First-principles data

Within r²SCAN, KTlI2 in R3m (+1.5% uniaxial strain along [11-20]) is found to have a lattice parameter c of 25.96 angstrom, a calculated density of 4.602 g/cm³, an average nearest-neighbour interatomic distance of 3.540 angstrom, a minimum first-shell coordination distance d_min of Tl of 3.528 angstrom, a longest Tl bond length in the first coordination shell of 3.548 angstrom and an average transverse strain of -0.521 %.

Within r²SCAN, Y3Ag4InTe8 in C2/m (remark: doubtful: it includes the strain energy of another functional's geometry) is found to have a formation energy from the elements of -0.77 eV per atom.

Within MACE-MPA-0 (machine-learned potential), MnPdNi4 in F-43m (remark: without LO-TO splitting) is found to have an ω_max(Γ) of 354 cm⁻¹.

Y2Zn6In in P-3m1 was studied in PET-MAD-S 1.6 (machine-learned potential) (remark: without LO-TO splitting), where its ω_max(Γ) equals 202 cm⁻¹.

V6Nb in R-3 was studied in r²SCAN, where its average volume per atom equals 14.0 Å^3/atom.

Within HSE, YCuSTe in R-3m is found to have a calculated band-gap energy of 1.97 eV.

Within HSE, B19 TiAu in Pmma is found to have a magnetization M of 0.65 μB per atom.

HfZr3N2 in Amm2 was studied in GGA-PBEsol (remark: without LO-TO splitting), where its ω_max(Γ) equals 559 cm⁻¹.

V2Sn in I4/mmm (-2% biaxial strain in the (100) plane) was studied in PET-OMat-S (machine-learned potential) (remark: without LO-TO splitting), where its ω_max(Γ) equals 277 cm⁻¹.

Within r²SCAN, TiRhPtAl in I-4m2 (in the TiCoPtAl lattice) (remark: without LO-TO splitting) is found to have an ω_max(Γ) of 374 cm⁻¹.

Within PBEsol+U, Zn2SbBr in I-42d (remark: doubtful) is found to have a mean electronic dielectric constant ε_∞ of 8.165 and a long-wavelength index of refraction (isotropic average) of 2.857.

Within HSE, YPt2NiB in P4/mmm is found to have an electronic density of states near the Fermi level (within about 0.2 eV) of 0.437 states/eV per atom.

CClN in Pmmn (pressurized to 3 GPa) was studied in DFT-LDA (remark: without LO-TO splitting), where its ω_max(Γ) equals 2248 cm⁻¹. As measured, CClN (Pmmn) at ambient pressure has a highest zone-centre phonon of 2210 cm⁻¹ (polycrystal, 78 K, Raman).

Within DFT-LDA, CaOBr in C2/m (remark: doubtful: it includes the strain energy of another functional's geometry) is found to have a formation energy from the elements of -2.29 eV per atom.

Zr4AlC2Sb in P-6m2 was studied in GGA-PBEsol, where its elastic tensor component C33 equals 240.4 GPa, its elastic tensor component C44 equals 99.79 GPa, its Poisson's ratio ν_H in the Hill approximation equals 0.250, its isotropic aggregate V_P equals 6.167 km/s, its S-wave velocity of the polycrystalline material equals 3.559 km/s and its θ_D from the mean sound velocity equals 455.6 K.

Within r2SCAN+rVV10, orthorhombic SiS2 is found to have an average volume per atom of 24.3 Å^3/atom. Experimentally, it has a volume of 24.96 Å³/atom (diffraction).

Within GGA-PBEsol, Hf2ZrC2 in R-3m is found to have a length of lattice vector a of 3.282 angstrom, a lattice parameter c of 23.82 angstrom, a calculated density of 10.59 g/cm³ and an average nearest-neighbour interatomic distance of 2.251 angstrom.

Within GGA-PBEsol, CdIn2SiO6 in R-3 is found to have a θ_D from the mean sound velocity of 480.2 K.

Within optB86b-vdW, RaPdCl6 in R-3m (remark: doubtful) is found to have an electron effective mass m* of 0.52 m_e.

CaAs2S3O in Cm was studied in GGA-PBEsol, where its formation energy from the elements equals -0.89 eV per atom.

Within DFT-LDA, CsNaO in P4/nmm (remark: doubtful: it relaxed to a cell whose proportions differ from the given one's by over 8%) is found to have a bulk modulus B of 32 GPa.

Sc2InN in P6_3/mmc was studied in PET-OMat-S (machine-learned potential), where its G_Hill equals 60.48 GPa, its Hill Young's modulus E_H equals 146.7 GPa, its elastic tensor component C11 equals 190.6 GPa, its elastic tensor component C12 equals 57.45 GPa, its elastic tensor component C13 equals 33.36 GPa and its elastic tensor component C33 equals 148.4 GPa.

Mo2S3Te in P3m1 was studied in HSE, where its electronic density of states near the Fermi level (within about 0.2 eV) equals 0.199 states/eV per atom.

Within HSE06+D3(BJ), C2Cl4S2 in P21/c (at 1.5 GPa) is found to have an average volume per atom of 19.7 Å^3/atom.